The neutral point defect Ti_i in Ti4C2AsP (#187) (32-atom cell) was studied in DFT (r2SCAN), where its density of states within about 0.4 eV of the Fermi level equals 0.407 states/eV per atom.
The (11-20) surface of ZrNbRuC (P-6m2) (4.7 Å film) was studied in hybrid DFT (HSE06) (remark: doubtful: it includes the strain energy of another functional's geometry), where its surface energy equals 2.40 J/m2.
Within r²SCAN+rVV10, the point defect Mn_Mo in TiTaWMo (#216) (1 in 8) is found to have a density of states within about 0.4 eV of the Fermi level of 1.110 states/eV per atom.
Within WC, the (100) surface of Ba2GaAsP (#59) (8.6 Å film) is found to have an electron affinity of 2.88 eV.
Within r²SCAN+SOC, the point defect Al_Ge in Ti2Co3Ge (#194) (1 in 6) (remark: doubtful: it includes the strain energy of another functional's geometry) is found to have a substitution energy of 0.28 eV.
Within hybrid DFT (HSE06), ScAgZn4 (#186) is found to have a theoretical band gap of 0.00 eV.
Within DFT (r2SCAN), the neutral point defect Pt_Ge (site 3 of 3) in Ca2Pt3AlGe4 (#115) (30-atom cell) is found to have a mean outward shift of the defect site's first shell of neighbours of 0.143 Å and a largest shift of a host atom of 0.399 Å.
The neutral point defect Va_Bi (5-fold site) in RhPt2Bi4 (#12) (28-atom cell) was studied in DFT (r2SCAN), where its mean outward shift of the defect site's first shell of neighbours equals 0.086 Å and its largest shift of a host atom equals 0.130 Å.
Ru3Ni2Cu (C2) was studied in DFT-PBEsol, where its mean distance from Ru to its 12 nearest neighbours equals 2.578 Å.
MgAg2MnO4 (#10) was studied in PBEsol+DMFT, where its largest lasting moment of a d shell in the paramagnet equals 3.001 μB and its largest instantaneous moment of a d shell equals 3.190 μB.
The neutral point defect Co_Li in lithium cobalt phosphate (#15) (42-atom cell, from the pure elements) was studied in DFT (r2SCAN), where its formation energy equals 4.04 eV.
The point defect Cr_In (site 1 of 2) in cubic indium(III) oxide (1 in 16) was studied in r²SCAN+rVV10, where its net spin moment of the cell equals 3 μB and its largest spin moment on one atom equals 2.632 μB.
Within DD-r²SCANH, the neutral point defect Va_Si in CASN (#4) (36-atom cell) (remark: doubtful) is found to have a theoretical widest gap near the Fermi level of 2.368 eV. Experiment gives undoped CaAlSiN3 (alloy, Cmc21) a band gap of 5.0 eV.
Within vdW-DF-cx, a (100) film of AuCu2Zn (about 8 Å thick, with Ag for the outermost Au) is found to have a work function of 4.14 eV.
The point defect Ga_Al (site 2 of 2) in TaCo4Al3 (#139) (1 in 12) was studied in DFT (LDA) (remark: doubtful: it includes the strain energy of another functional's geometry), where its substitution energy equals 0.49 eV.
The (110) surface of KTlSe3 (#36) (6.0 Å film) was studied in r²SCAN+SOC (remark: doubtful: it includes the strain energy of another functional's geometry), where its surface energy equals 0.18 J/m2.
Within hybrid DFT (HSE06), the point defect Te_Sb (site 3 of 4) in In6PAsSb4 (#1) (1 in 8) (remark: doubtful: it includes the strain energy of another functional's geometry) is found to have a substitution energy of 0.15 eV.
Within DFT (LDA), vacancy-ordered double perovskite rubidium hexabromostannate is found to have a volume of 30.6 Å³/atom.
The neutral point defect Va_Ti (next to 1 Al, 8 Ru and 5 Ti) in Ti5Ru8Al3 (#10) (32-atom cell) was studied in DFT-PBEsol, where its density of states within about 0.4 eV of the Fermi level equals 0.664 states/eV per atom.
Sc2Pd9Te (#123) was studied in SOGGA11, where its density of states within about 0.4 eV of the Fermi level equals 0.682 states/eV per atom.
Within vdW-DF-cx, Fe3Pt2Pd3 (#115) is found to have a density of states within about 0.4 eV of the Fermi level of 0.912 states/eV per atom, a spin polarisation near the Fermi level of -44.47 % and a largest spin moment on one atom of 2.994 μB.
Within WC, the (110) surface of TiWB2 (#38) (6.6 Å film) is found to have a work function of 4.30 eV.
Within DFT (r2SCAN), BaNi2Zn3 (Cmcm) is found to have a formation energy of -0.24 eV/atom.
ZnCu2Al2Te6 (P1) was studied in GAM, where its density of states within about 0.4 eV of the Fermi level equals 0.467 states/eV per atom.